Computed values

Q: What does rVV10 give for C5H6IN3O2 in P2_12_12_1?
A: The electron effective mass m* is 4.56 m_e.

Task: estimate the HSE06+D3 result for CO14 in R-3m.
Answer: electron effective mass m* 1.85 m_e

Q: What does r2SCAN+D3(BJ) give for H4GeNBr3 in R3 (remark: doubtful: two programs disagree under rev-vdW-DF2)?
A: The electron effective mass m* is 0.58 m_e.

Task: estimate the r2SCAN+rVV10 result for SnC2O4 in C2/c (-0.5% biaxial strain in the (001) plane) (remark: doubtful).
Answer: electron effective mass m* 3.98 m_e

Task: estimate the r2SCAN+D3(BJ) result for W3MoSe4Te4 in Cm (remark: doubtful).
Answer: electron effective mass m* 0.51 m_e

Task: estimate the r2SCAN+D3(BJ) result for C13H10N4O5 in C2 (+1.5% biaxial strain in the (010) plane).
Answer: electron effective mass m* 4.03 m_e

Task: estimate the rVV10 result for C7H5NO5 in P-1.
Answer: electron effective mass m* 3.39 m_e

Task: estimate the r2SCAN+D3(BJ) result for C6H2B2Cl2Se4 in P-1.
Answer: electron effective mass m* 1.17 m_e

Task: estimate the vdW-DF2 result for C10H16N2Se2 in P-1 (at 1 GPa) (remark: doubtful).
Answer: electron effective mass m* 1.40 m_e

Q: What does DFT (r2SCAN) give for indium gallium aluminum arsenide (In3GaAl2As6) in Cm (+2.4% biaxial strain in the (001) plane, other dimensions held)?
A: The electron effective mass m* is 0.04 m_e.

Q: What does hybrid DFT (HSE06) give for silver cadmium chloride (Ag2CdCl4) in C2/m?
A: The electron effective mass m* is 0.33 m_e.

Task: estimate the r2SCAN+D3(BJ) result for In2GeTe in I-42d (remark: doubtful: the gap is so narrow that the bands may be inverted).
Answer: electron effective mass m* 0.02 m_e

Q: What does DFT (r2SCAN) give for potassium gallium arsenide (K2Ga2As3) in P2_1/c?
A: The electron effective mass m* is 0.19 m_e.

Task: estimate the hybrid DFT (HSE06) result for magnesium zirconium telluride (MgZrTe2) in P6_3/mmc (remark: doubtful).
Answer: electron effective mass m* 0.14 m_e

Task: estimate the TASK result for WMoAs2Br2 in P3m1 (+2% biaxial strain in the (0001) plane, other dimensions held).
Answer: electron effective mass m* 0.72 m_e

Q: What does OFR2 give for cubic strontium titanium oxide?
A: The electron effective mass m* is 0.57 m_e.
When it is measured, the electron mass is 1.5 mₑ (a cyclotron mass, at a low temperature, by quantum oscillations, on electron-doped single crystals).